DFT results

At the r²SCAN level, Au substituting for Pd (site 2 of 4) in YV2Pd9 in P4/mmm (1 in 18) (remark: doubtful) shows a ΔE_sub of 0.02 eV.

At the PET-OMat-S (machine-learned potential) level, the (100) surface of Pt7SnSb2 in I4/mmm (5.9 Å film) shows a γ_surf of 1.08 J/m^2.

According to r²SCAN, Ba6Ni2S7O in C2, no. 5 has a net magnetic moment μ of 0.12 μB per atom.

According to PET-OMat-S (machine-learned potential), neutral lead on the selenium site in Pb7S2Se2Te3 in P-1, no. 2 (28-atom cell, μi = μi(pure element)) has a formation enthalpy of 2.58 eV.

At the r²SCAN+rVV10 level, a gold-for-titanium substitution in ramsdellite titanium dioxide (1 out of 8) shows a ΔE_sub of 11.18 eV.

According to HSE12s, the (110) surface of HfSnS3Se in Imm2 (15.6 Å film) (remark: doubtful: it includes the strain energy of another functional's geometry) has a γ_surf of 0.37 J/m^2.

According to r²SCAN, L12 Fe3Ni (111) in Pm-3m, no. 221 (8.0 Å slab) has a near-Fermi-level density of states (DOS, window half-width ≈ 0.2 eV) of 0.956 states/eV per atom, a spin polarization P close to the Fermi level of -77.84 % and a maximum atom-resolved spin moment of 2.931 μ_B.

According to r²SCAN+SOC, the (001) surface of V3Ru in Cmcm (6.3 Å film) has a γ_surf of 3.12 J/m^2.

At the r²SCAN level, a tantalum-for-calcium substitution (site 2 of 3) in breyite (calcium metasilicate) in P-1, no. 2 (1 out of 6) (remark: doubtful: the result may have an error that comes from the set-up or the analysis) shows an average of the 8 shortest interatomic distances from the doping site of 2.510 Å.

According to GGA-PBEsol, a gold-for-cobalt substitution (site 3 of 3) in Mn2Fe9Co5 in P4/mmm, no. 123 (1 out of 10) has a near-Fermi-level density of states (DOS, window half-width ≈ 0.4 eV) of 0.957 states/eV per atom, a spin polarization P close to the Fermi level of -1.68 %, a total magnetization of the cell of 66.48 μ_B and a maximum atom-resolved spin moment of 2.604 μ_B.

At the r²SCAN level, a gallium-for-iron substitution in cubic perovskite BaFeO3 (1 out of 7) shows a unit-cell edge length a of 3.954 Å, an average of the 6 shortest interatomic distances from the doping site of 2.044 Å and a relative change in mean atomic volume of 1.095 %.

According to GGA-PBEsol, Ca2BiS (11-20) in R-3m, no. 166 (8.0 Å slab) has a γ_surf of 0.73 J/m^2.

According to WC, the (101) surface of BaLa2O2 in I4/mmm (12.2 Å film) has a work function Φ of 0.81 eV.

According to MACE-MPA-0+D3(BJ) (machine-learned potential), SrOs2O6 in P-31m, no. 162 has a formation enthalpy of -1.67 eV atom⁻¹.

According to r²SCAN, Ti substituting for Nb (6-fold site) in Nb3Si2 in P4/mbm (1 in 18) has a near-Fermi-level density of states (DOS, window half-width ≈ 0.4 eV) of 0.532 states/eV per atom.

According to HSE06, Mg2Cd3S3Se2 (11-20) in R3m, no. 160 (6.2 Å slab) has a theoretical minimum vertical band gap of 2.874 eV.

According to mBEEF, SrCa2N2 in P-3m1, no. 164 (remark: doubtful: it includes the strain energy of another functional's geometry) has a formation enthalpy of -0.73 eV atom⁻¹.

At the GW (G0W0 from r²SCAN) level, an antimony-for-bismuth substitution in K2InBiBr6 in R3, no. 146 (1 out of 4) shows a theoretical largest energy gap near the Fermi level of 2.930 eV and a theoretical gap between the highest occupied and lowest unoccupied levels of 2.930 eV.

According to r²SCAN, the (101) surface of FeIn2Se4 in I-42m (15.4 Å film) has a maximum atom-resolved spin moment of 3.436 μ_B.

At the r²SCAN+D3(BJ) level, a neutral Zr vacancy (site 2 of 3) in HfZr3STe7 in P3m1 (48-atom cell) shows a near-Fermi-level density of states (DOS, window half-width ≈ 0.4 eV) of 0.308 states/eV per atom.

According to GGA-PBEsol, neutral silicon on the manganese site (site 3 of 3) in Mn4Fe2GeSi in P-4m2, no. 115 (32-atom cell, μi = μi(pure element)) (remark: doubtful) has a formation enthalpy of 1.51 eV.

At the GGA-PBEsol level, Rh2CoSe6 (110) in C2/m, no. 12 (14.3 Å slab) shows a work function Φ of 5.28 eV.

At the GGA-PBEsol level, SnTe in P63/mmc shows an average volume per atom of 31.5 Å³ per atom. Experimentally, SnTe (Fm-3m) has a volume of 31.45 Å³/atom (diffraction).

According to r²SCAN+D3(BJ), MgIn2 in C2/c, no. 15 (remark: doubtful: it includes the strain energy of another functional's geometry) has a formation enthalpy of -0.10 eV atom⁻¹.